Simulation summary

BaLa$_{2}$In$_{2}$S$_{7}$ in Pbam, #55
functional: PBEsol
cell parameter a: 11.486 angstrom
unit cell dimension c: 4.045 angstrom

YNiGe$_{3}$ in Cmmm, #65
functional: r²SCAN
cell parameter a: 4.079 angstrom
b: 21.490 angstrom
unit cell dimension c: 4.084 angstrom
experiment: a = 4.054, b = 21.52, c = 4.062 Å (orthorhombic SmNiGe3-type, 300 K, Cmmm setting, powder x-ray diffraction with Si reference, on the paper's own axes)

RbCuZrSe$_{3}$ in Cmcm, #63
functional: r²SCAN
cell parameter a: 3.913 angstrom
b: 15.323 angstrom
unit cell dimension c: 10.232 angstrom
experiment: a = 3.895 Å (single crystal, 293 K, single-crystal X-ray diffraction, on the paper's own axes)

CsCl-type HoRh
functional: r2SCAN+D4
cell parameter a: 3.370 angstrom
experiment: a = 3.387 Å (CsCl type)

Cu2ZnSiS4 in Pmn21
functional: PBEsol
cell parameter a: 7.272 angstrom
b: 6.353 angstrom
unit cell dimension c: 6.074 angstrom
experiment: a = 7.437, b = 6.4, c = 6.139 Å (single crystal, 296 K, single-crystal X-ray diffraction, on the paper's own axes)

In in I4/mmm
functional: PBE0
cell parameter a: 3.296 angstrom
unit cell dimension c: 4.876 angstrom
experiment: a = 4.598 Å (tetragonal, 298 K, face-centred cell)

antifluorite beryllium carbide
functional: LAK
cell parameter a: 4.320 angstrom
experiment: a = 4.339 Å (cubic)

skutterudite LaRu$_{4}$P$_{12}$
functional: LAK
cell parameter a: 8.145 angstrom
experiment: a = 8.06 Å (filled skutterudite, high-pressure synthesis)

layered LiVO2 in R-3m
functional: LDA
cell parameter a: 2.730 angstrom
unit cell dimension c: 14.653 angstrom
experiment: a = 2.841, c = 14.75 Å (layered)

modified-fluorite ruthenium(IV) oxide
functional: r2SCAN0
cell parameter a: 4.840 angstrom
experiment: a = 4.859 Å (time-of-flight neutron powder diffraction)

PdSe (palladium(II) selenide) in P4$_{2}$/mbc, #135
functional: PBEsol
cell parameter a: 11.574 angstrom
unit cell dimension c: 7.004 angstrom
experiment: a = 11.565, c = 6.998 Å (153 K, diffraction)

BaAl$_{4}$Se$_{7}$ in Pc, #7
functional: r²SCAN
cell parameter a: 7.684 angstrom
b: 6.572 angstrom
unit cell dimension c: 14.829 angstrom
β angle: 121.00 degrees

infinite-layer LaNiO$_{2}$
functional: vdW-DF-cx
cell parameter a: 3.914 angstrom
unit cell dimension c: 3.340 angstrom
experiment: a = 3.958, c = 3.363 Å (infinite-layer tetragonal, 300 K, powder XRD)

α-manganese molybdate in C2/m, #12
functional: PBE+D3
remark: D3 may have made this false
cell parameter a: 10.445 angstrom
b: 9.443 angstrom
unit cell dimension c: 7.121 angstrom
β angle: 106.87 degrees
experiment: a = 10.469, b = 9.516, c = 7.143 Å (single crystal, single-crystal X-ray diffraction, on the paper's own axes)

α-NiS in P63/mmc
functional: LDA
cell parameter a: 3.381 angstrom
unit cell dimension c: 5.006 angstrom
experiment: a = 3.42, c = 5.3 Å (β, B8)

CuNb$_{3}$O$_{8}$ in P2$_{1}$/c, #14
functional: SCAN
cell parameter a: 7.510 angstrom
b: 5.040 angstrom
unit cell dimension c: 15.282 angstrom
β angle: 107.35 degrees
experiment: a = 7.536 Å (powder X-ray diffraction, on the paper's own axes)

cubic perovskite lithium barium fluoride
functional: PBE0
cell parameter a: 3.992 angstrom
experiment: a = 3.992 Å (cubic inverse perovskite, powder, diffraction)

Sc5Si3 in P63/mcm
functional: r2SCAN+D4
cell parameter a: 7.867 angstrom
unit cell dimension c: 5.808 angstrom
experiment: a = 7.861, c = 5.812 Å (Mn5Si3 type)

chalcopyrite ZnSiP2 in I-42d
functional: vdW-DF3-opt2
cell parameter a: 5.386 angstrom
unit cell dimension c: 10.492 angstrom
experiment: a = 5.4, c = 10.441 Å (chalcopyrite, 298 K)

Ruddlesden-Popper Sr2TiO4 in I4/mmm
functional: revTPSS
cell parameter a: 3.898 angstrom
unit cell dimension c: 12.596 angstrom
experiment: a = 3.876, c = 12.561 Å (tetragonal layered perovskite, powder, from SrCO3 + TiO(OH)2, annealed 1100 C, X-ray diffraction)

Re$_{2}$Al in I4/mmm, #139
functional: HSE06
cell parameter a: 2.986 angstrom
unit cell dimension c: 9.490 angstrom
experiment: a = 2.98, c = 9.58 Å (powder)

LiMgVO$_{4}$ in Cmcm, #63
functional: RPBE
cell parameter a: 5.765 angstrom
b: 8.765 angstrom
unit cell dimension c: 6.371 angstrom
experiment: a = 5.628, b = 8.612, c = 6.238 Å (293 K, diffraction, on the paper's own axes)

beta-MgMoO4 in C2/m
functional: PBEsol
cell parameter a: 10.297 angstrom
b: 9.291 angstrom
unit cell dimension c: 7.047 angstrom

CaZn$_{2}$ in Imma, #74
functional: r²SCAN
cell parameter a: 4.530 angstrom
b: 7.321 angstrom
unit cell dimension c: 7.451 angstrom
experiment: a = 4.591, b = 7.337, c = 7.667 Å (on the paper's own axes)

h-yttrium indium oxide
functional: HSE06
cell parameter a: 6.278 angstrom
unit cell dimension c: 12.247 angstrom
experiment: a = 6.273, c = 12.256 Å (powder X-ray diffraction)

PdCrO2 in R-3m
functional: optB86b-vdW
cell parameter a: 2.889 angstrom
unit cell dimension c: 18.330 angstrom
experiment: a = 2.923, c = 18.093 Å (delafossite, 300 K, hexagonal setting, synchrotron X-ray powder diffraction)

Zn2In2S5 in R3m
functional: SCAN
cell parameter a: 3.871 angstrom
unit cell dimension c: 45.683 angstrom
experiment: a = 3.85, c = 46.27 Å (diffraction)

C15 Laves phase CeIr$_{2}$
functional: r2SCAN+D4
cell parameter a: 7.561 angstrom
experiment: a = 7.571 Å (C15 Cu2Mg type)

AlB2-type terbium diboride
functional: PBE+D3
cell parameter a: 3.271 angstrom
unit cell dimension c: 3.877 angstrom
experiment: a = 3.29, c = 3.878 Å (AlB2 type)

Cs$_{2}$Hg$_{6}$S$_{7}$ in P4$_{2}$nm, #102
functional: PBEsol
cell parameter a: 13.956 angstrom
unit cell dimension c: 4.155 angstrom
experiment: a = 13.958, c = 4.159 Å (tetragonal)

Na2Ti2Sb2O in I4/mmm
functional: vdW-DF2
cell parameter a: 4.247 angstrom
unit cell dimension c: 16.884 angstrom
experiment: a = 4.153, c = 16.56 Å (diffraction)

chalcopyrite copper aluminum disulfide in I-42d, #122
functional: r2SCAN+rVV10
cell parameter a: 5.277 angstrom
unit cell dimension c: 10.448 angstrom
experiment: a = 5.323, c = 10.44 Å (chalcopyrite, 298 K)